Calculated properties

Within PET-MAD-S 1.6 (machine-learned potential), Cd₆S₅Te (space group No. 1) is found to have a volume of 27 Å³ per atom.

LaFeSi (space group No. 129) was studied in PET-OMat-S (machine-learned potential), where its volume equals 20 Å³ per atom.

Within LDA, TiTaNbAl₉ (space group No. 8) is found to have a volume of 15 Å³ per atom.

Within PBEsol, SnSiO4 (space group P21212) is found to have a volume of 10 Å³ per atom.

Sc₂B₂S₅O (space group No. 5) was studied in MACE-MPA-0 (machine-learned potential), where its volume equals 17 Å³ per atom.

GaAlN2 (space group P3m1) was studied in LDA, where its volume equals 11 Å³ per atom.

When RbAsO2 (Pbcm) is measured, the volume is 19.13 Å³/atom (diffraction). Within PBE+D3(BJ), RbAsO₂ (space group No. 57) is found to have a volume of 20 Å³ per atom.

Within MACE-MPA-0 (machine-learned potential), Si₃GeN₄O₂ (space group No. 1) is found to have a volume of 13 Å³ per atom.

Within PBEsol, RhCo₂Ni₂ (space group No. 71) is found to have a volume of 11 Å³ per atom.

Pb4Te3Se (space group Pm-3m) was studied in LAK, where its volume equals 36 Å³ per atom.

B3 AlP was studied in PET-OMat-S (machine-learned potential), where its volume equals 21 Å³ per atom.

Na₅Ag₃Se₄ (space group No. 215) was studied in PBEsol, where its volume equals 23 Å³ per atom.

HfSSe (space group No. 164) was studied in SevenNet-l3i5+D3(BJ) (machine-learned potential), where its volume equals 23 Å³ per atom.

Within LDA, B3 BeSe is found to have a volume of 17 Å³ per atom.

Sr₆N₂BiSb (space group No. 225) was studied in PET-OMAD-S (machine-learned potential), where its volume equals 27 Å³ per atom.

ordered In₀.₇₅Ga₀.₂₅Te (space group No. 63) was studied in r2SCAN, where its volume equals 33 Å³ per atom.

Within PET-OMat-S (machine-learned potential), HgCdSTe (space group No. 156) is found to have a volume of 31 Å³ per atom.

When MgSiP2 (I-42d) is measured, the volume is 20.65 Å³/atom (diffraction). Within PET-OMAD-S (machine-learned potential), MgSiP₂ (space group No. 33) is found to have a volume of 21 Å³ per atom.

HfSnO₄ (space group No. 30) was studied in PBE, where its volume equals 12 Å³ per atom.

Within PBEsol, SnGe (space group R-3m) is found to have a volume of 30 Å³ per atom.

Within PBE, ordered Ge₀.₅Si₀.₅O₂ (space group No. 14) is found to have a volume of 9 Å³ per atom.

Within GFN1-xTB (tight binding), Al2InGa9N12 (space group P31m) is found to have a volume of 13 Å³ per atom.

Within PET-MAD-S 1.6 (machine-learned potential), Mo₂Ga₅ (space group No. 127) is found to have a volume of 16 Å³ per atom.

Pd₂Au₃Sb₂Si₃ (space group No. 10) was studied in PBEsol, where its volume equals 18 Å³ per atom.